First-principles data

orthorhombic Rb2 Se4 W1 in Pnma by r2SCAN+rVV10 => net magnetic moment μ 0.00 μB/atom
HfZrO4 in Pc by r²SCAN => compression modulus 214 GPa
rhombohedral H4 I7 N1 in R3m by r²SCAN => atomic volume 52.5 Å3/atom
trigonal F6 Li2 Si1 in P312 by HSE06, on the structure from r2SCAN0, of the electrons alone, at long wavelengths => HSE06 refractive index 1.379, HSE06-calculated refractive-index anisotropy Δn 0.013
tetragonal Bi2 In1 Pd2 in I4/mmm by r²SCAN => ΔHf -0.34 eV per atom
cubic Br6 Cs2 Pd1 in Fm3̄m by PBE => ρ_calc 4.23 g/cm³, energy above the convex hull of competing phases -47 meV/atom, cohesive energy of the solid 2.52 eV per atom
tetragonal F2 O1 Zr1 in P4/mmm by r2SCAN+rVV10 => ΔHf -3.79 eV per atom
Rb2MgTi5O12 in Imm2 by r2SCAN+rVV10 => ΔHf -3.18 eV per atom
orthorhombic Cs2 F5 Hg1 Rb1 in Ima2 by r²SCAN => atomic volume 23.3 Å3/atom
Mg3Au2Ga4 in I4/mmm by PBE => net magnetic moment μ 0.00 μB/atom
orthorhombic Cs1 Cu1 Se3 Zn2 in Ama2 by r2SCAN+rVV10 => net magnetic moment μ 0.00 μB/atom
ZrCl2 in P63/mmc by PBE => atomic volume 25.4 Å3/atom [measured: ZrCl2 (R3m): volume 21.33 Å³/atom (diffraction)]
AlSi4C4N in R3m by DD-r2SCANH => theoretical energy band gap 2.53 eV
cubic PbMoO₃ by r²SCAN => atomic volume 12.9 Å3/atom
triclinic Cu2 Fe5 S8 in P1 by r²SCAN => largest atom-resolved magnetic moment 3.36 μ_B, spontaneous magnetization 0.16 T, energy gain of the FM state over the most stable alternative spin configuration -418 meV per magnetic atom
orthorhombic Nb1 O4 Sc1 in Pnc2 by r²SCAN => net magnetic moment μ 0.00 μB/atom